At the DFT-PBEsol level, a neutral chlorine monovacancy in InAgCs2Cl6 double perovskite (30 atoms per supercell) shows a calculated largest eigenvalue gap in the neighborhood of the Fermi level of 0.399 eV and a calculated HOMO-LUMO gap of 0.000 eV. Experimentally, undoped CdO (rocksalt, Fm-3m) has a band gap of 0.84 eV (300 K, indirect). At the DFT-HSE06 level, a neutral O vacancy in CdO (Fm-3m) (32-atom cell) shows a calculated largest eigenvalue gap in the neighborhood of the Fermi level of 0.844 eV and a calculated HOMO-LUMO gap of 0.844 eV. According to DFT-HSE06, Ti2ZrHfS8 (Pm, No. 6) has a calculated largest eigenvalue gap in the neighborhood of the Fermi level of 1.335 eV and a calculated HOMO-LUMO gap of 1.335 eV. When Al2GaN3 (alloy, P63mc) is measured, the band gap is 4.87 eV (film, optical transmittance and reflectance). At the HSE06@PBE level, a neutral nitrogen monovacancy (site 2 of 3) in Al2GaN3 (Cmc21, No. 36) (48 atoms per supercell) shows a calculated largest eigenvalue gap in the neighborhood of the Fermi level of 2.717 eV, a calculated HOMO-LUMO gap of 0.950 eV, a net spin magnetisation per cell of 1 μB and a highest spin moment of any atom of 0.134 μB.